First-principles data

crystal  space group  theory  result  experimental value
InVO4  Cmcm  GGA-PBE  rigidity modulus μ of the isotropic aggregate 40.5 GPa; effective isotropic Young modulus Y 104 GPa; aggregate Poisson's ratio 0.279; elastic constant C11 190 GPa; elastic constant C12 61.3 GPa; elastic constant C13 65.7 GPa  -
Ni  Fm-3m  BEEF-vdW  spin moment per Ni atom 0.71 Bohr magnetons  ordered moment = 0.6 μB (fcc, for Ni, 0 K, neutron diffraction)
chalcopyrite CuGaSe2  -  BEEF-vdW  v_L 4.16 km s⁻¹; transverse sound velocity 2.26 km s⁻¹; Debye temperature θ_D 260 K  Debye temperature = 275 K (chalcopyrite)
Ag2MoI4O14  C2/c  vdW-DF-cx  formation energy from the elements -0.65 eV per atom  -
Cr2O3  R-3c  r²SCAN, with HSE06's ε∞  static relative permittivity 10.3  static permittivity = 11.9
lacunar spinel GaV4Se8  F-43m  optB86b-vdW  unit-cell parameter a 10.153 Å  a = 10.135 Å (diffraction)
kagome Fe3Sn2  -  r2SCAN meta-GGA  energy of cohesion 4.01 eV per atom  -
B2 CoAl  Pm-3m  OFR2  bulk elastic modulus 198 GPa  bulk modulus = 162 GPa (CsCl type)